Stillinger-Weber (force field) gives Zn$_3$Hg$_2$SSe$_4$ (R3m, No. 160) (+2.4% biaxial strain in the (11-20) plane) (remark: without LO-TO splitting) a top optical phonon of 399 cm⁻¹.

DFT (r2SCAN) predicts that CdSiN2 (R-3m) (on the lattice of CdCN2) (remark: without LO-TO splitting) has a top optical phonon of 1410 cm⁻¹.

PET-OMAD-S+D3(BJ) (machine-learned potential) gives pyrochlore Sc2Si2O7 (Fd-3m) (at 2 GPa) (remark: without LO-TO splitting) a top optical phonon of 876 cm⁻¹.

DFT (r2SCAN) gives Pb$_2$Na$_2$Se$_3$ (C2/m, No. 12) (remark: without LO-TO splitting) a top optical phonon of 205 cm⁻¹.

DFT (r2SCAN) predicts that Sn$_2$AuSrSi (I4mm, No. 107) (remark: without LO-TO splitting) has a top optical phonon of 335 cm⁻¹.

PET-OMat-S (machine-learned potential) predicts that MgCu2SiTe3Se (#8) (remark: without LO-TO splitting) has a top optical phonon of 357 cm⁻¹.

PET-OMat-S (machine-learned potential) gives Al$_2$PtCo (Pmc2$_1$, No. 26) (remark: without LO-TO splitting) a top optical phonon of 349 cm⁻¹.

EAM (force field) predicts that CoPdNi4 (Cmmm) (+2.25% biaxial strain in the (001) plane, other dimensions held) (remark: without LO-TO splitting) has a top optical phonon of 268 cm⁻¹.

DFT (PBEsol) gives Sc$_2$SbBi (P6$_3$/mmc, No. 194) (at 4 GPa) (remark: without LO-TO splitting) a top optical phonon of 262 cm⁻¹.

DFT (r2SCAN) gives AgCu2PTe4 (I-42m) (remark: without LO-TO splitting) a top optical phonon of 301 cm⁻¹.

PET-OMAD-S (machine-learned potential) predicts that Mg5S4Se (I4/mmm) (remark: without LO-TO splitting) has a top optical phonon of 338 cm⁻¹.

hybrid DFT (HSE06) gives rock-salt HfC (Fm-3m) (+1.5% uniaxial strain along [110], other dimensions held) (remark: without LO-TO splitting) a top optical phonon of 424 cm⁻¹.

PET-OMat-S (machine-learned potential) predicts that ZrY$_2$P$_3$ (I4/mmm, No. 139) (+1% biaxial strain in the (001) plane, other dimensions held) (remark: without LO-TO splitting) has a top optical phonon of 323 cm⁻¹.

DFT-LDA gives LiRbS (F-43m, No. 216) (remark: without LO-TO splitting) a top optical phonon of 209 cm⁻¹.

hybrid DFT (HSE06) gives ω-tantalum (remark: without LO-TO splitting) a top optical phonon of 155 cm⁻¹.

hybrid DFT (HSE06) predicts that NiPdIn$_2$ (P4/mmm, No. 123) (remark: without LO-TO splitting) has a top optical phonon of 188 cm⁻¹.

DFT (PBEsol) gives ordered Cd$_{0.2}$Zn$_{0.8}$Se (R3m, No. 160) (-1.5% biaxial strain in the (0001) plane) (remark: without LO-TO splitting) a top optical phonon of 243 cm⁻¹.

HSE06+D3(BJ) predicts that tin telluride (SnTe) (Cmcm, No. 63) (remark: without LO-TO splitting) has a top optical phonon of 214 cm⁻¹.

DFT (PBEsol) gives Ca$_4$PBiO (I4mm, No. 107) (remark: without LO-TO splitting) a top optical phonon of 382 cm⁻¹.

DFT (PBEsol) predicts that Ag$_3$Ni$_2$ (R-3m, No. 166) (remark: without LO-TO splitting) has a top optical phonon of 242 cm⁻¹.

DFT (r2SCAN) gives ZnSe (R3m) (+1% biaxial strain in the (0001) plane) (remark: without LO-TO splitting) a top optical phonon of 234 cm⁻¹. Experimentally, unstrained ZnSe (zinc blende, F-43m) has a highest zone-centre phonon of 205 cm⁻¹ (powder, 300 K, Raman scattering).

hybrid DFT (HSE06) gives GaIn$_3$ScN$_5$ (R3m, No. 160) (-1.5% biaxial strain in the (0001) plane) (remark: without LO-TO splitting) a top optical phonon of 714 cm⁻¹.

DFT (PBEsol) gives ordered GaP$_{0.75}$As$_{0.25}$ (Pmm2, No. 25) (remark: without LO-TO splitting) a top optical phonon of 373 cm⁻¹.

PET-MAD-S 1.6+D3(BJ) (machine-learned potential) predicts that Hg$_6$MgTe$_7$ (R3m, No. 160) (-1.6% uniaxial strain along [0001]) (remark: without LO-TO splitting) has a top optical phonon of 270 cm⁻¹.

optB88-vdW predicts that HgCdSeTe (P-6m2, No. 187) (remark: without LO-TO splitting) has a top optical phonon of 146 cm⁻¹.

HISS+SOC gives SnInMg$_2$Sr (I4mm, No. 107) (remark: without LO-TO splitting) a top optical phonon of 235 cm⁻¹.

DFT (r2SCAN) predicts that BaNb2O6 (C2/m) (-0.8% uniaxial strain along [001]) (remark: without LO-TO splitting) has a top optical phonon of 852 cm⁻¹.

DFT (r2SCAN) gives GaCu$_8$ (I4/mmm, No. 139) (remark: without LO-TO splitting) a top optical phonon of 222 cm⁻¹.

DFT (r2SCAN) predicts that AlIrTaLi (F-43m, No. 216) (+4.5% biaxial strain in the (001) plane, other dimensions held) (remark: without LO-TO splitting) has a top optical phonon of 415 cm⁻¹.

DFT (PBEsol) predicts that strontium hafnate (SrHfO$_3$) (R-3c, No. 167) (remark: doubtful; without LO-TO splitting) has a top optical phonon of 812 cm⁻¹.

DFT (r2SCAN) predicts that PtMoNbTi (F-43m, No. 216) (remark: without LO-TO splitting) has a top optical phonon of 229 cm⁻¹.

hybrid DFT (HSE06) gives AlCuMg$_2$Se$_4$ (I-42m, No. 121) (+3% biaxial strain in the (100) plane, other dimensions held) (remark: without LO-TO splitting) a top optical phonon of 336 cm⁻¹.